orthorhombic CrWO₆ (space group Amm2, no. 38) was studied in r²SCAN+rVV10, where its E_form equals -1.87 eV atom⁻¹.
In experiments on unstrained Li3SbO4 (P2/c), the volume is 9.49 Å³/atom (293 K, diffraction). Within vdW-DF-cx, tetragonal lithium orthoantimonate (space group I4/mmm, no. 139) (+0.8% biaxial strain in the (001) plane) is found to have an average volume per atom of 9.6 Å3/atom.
Within GGA-PBEsol, monoclinic ordered Cd₀.₂₅Zn₀.₇₅O (space group Cm, no. 8) (+3.6% biaxial strain in the (001) plane) is found to have a maximum distance from Zn to its first-shell neighbors of 2.041 Å and a lattice strain perpendicular to the (001) planes of -4.739 %.
rhombohedral ordered In₀.₇₅Al₀.₂₅P (space group R3m, no. 160) was studied in GGA-PBEsol, where its average volume per atom equals 24.1 Å3/atom.
Within GGA-PBEsol, PdPt5GeSi5 (space group Pm) is found to have a N(E) within ~0.4 eV of EF of 0.203 states/eV per atom.
A sheet of SnPtS4 was studied in GLLB-SC, where its theoretical band-gap energy equals 2.10 eV.
Within PBE+D3(BJ), hexagonal ordered W₀.₇₅Mo₀.₂₅Se₂ (space group P-6m2, no. 187) (+1% biaxial strain in the (0001) plane) is found to have an average volume per atom of 20.2 Å3/atom.
Within PET-MAD-S 1.6 (machine-learned potential), orthorhombic PbSn₂In₃Li₂ (space group Pmmm, no. 47) (-0.75% biaxial strain in the (001) plane) is found to have a total energy per atom referenced to zero strain of 0.537 meV/atom and a mean in-plane stress σ∥ (positive = tensile) of -0.476 GPa.
orthorhombic Sn₂SrPbSe₆ (space group Imm2, no. 44) was studied in LAK (remark: doubtful: it includes the strain energy of another functional's geometry), where its E_form equals -0.63 eV atom⁻¹.
Within LDA, CaCO3 (space group Pnma) (+1.6% biaxial strain in the (001) plane, other dimensions held) (remark: doubtful) is found to have a harmonic average of the effective mass of holes over crystal directions of 2.716 m_0.
Within PET-OMat-S (machine-learned potential), orthorhombic CrWO₄ (space group Immm, no. 71) (+3% shear strain between [001] and [010]) (remark: doubtful: it relaxed to a cell whose proportions differ from the given one's by over 8%) is found to have a total energy per atom referenced to zero strain of 3.091 meV/atom and a shear stress of 2.912 GPa.
tetragonal ZrHfSr₂O₆ (space group P4/mmm, no. 123) was studied in AM05, where its effective mass of electrons equals 0.49 m_0.
Within HSE, hexagonal PbCdSe₂ (space group P-6m2, no. 187) (on the lattice of CdSnSe2) is found to have a theoretical band-gap energy of 0.00 eV.
Within rev-vdW-DF2, tetragonal SnCdS₂ (space group P4mm, no. 99) (remark: doubtful) is found to have a N(E) within ~0.2 eV of EF of 0.130 states/eV per atom.
monoclinic AlIn₆Sb₇ (space group Cm, no. 8) was studied in PET-OMat-S (machine-learned potential), where its polycrystalline shear modulus in the Voigt-Reuss-Hill approximation equals 18.86 GPa and its Hill-averaged Young's modulus equals 49.09 GPa.
Within LDA, hexagonal VMoS₂Se₂ (space group P-6m2, no. 187) (on the lattice of MoReS2Se2) is found to have a N(E) within ~0.2 eV of EF of 0.548 states/eV per atom, a spin polarization near the Fermi level of -22.94 % and a maximum local spin moment of 0.345 Bohr magnetons.